r²SCAN gives BeMnN2 in I-42d a cell volume per atom of 9 Å³/atom. GGA-PBE gives K3Cu3As2 in R-3m a cell volume per atom of 25 Å³/atom. r²SCAN predicts that ThTaN2 in Pnma has a net spin moment of 0.0 μ_B/atom. an optimally tuned hybrid (PBE-based) predicts that TlSrIO6 in P-6c2 has an optimally tuned αSR of 25.8 % and a spread of the WF selected for tuning of 3.00 Å². r²SCAN0 gives Ni2In-type SrF2 a net spin moment of 0.0 μ_B/atom. GW (G₀W₀@r²SCAN) gives Rb2PtI6 in Fm-3m (start: r²SCAN) a calculated energy gap of 1.8 eV. Measurements on it find an optical gap of 1.33 eV (powder). r²SCAN predicts that FeO2 in I-42d has a cell volume per atom of 15 Å³/atom. As measured, FeO2 (P1) has a volume of 14.21 Å³/atom (diffraction). r²SCAN gives NbRh3 in Pm-3m (no spin) a ΔEf of -0.6 eV atom⁻¹.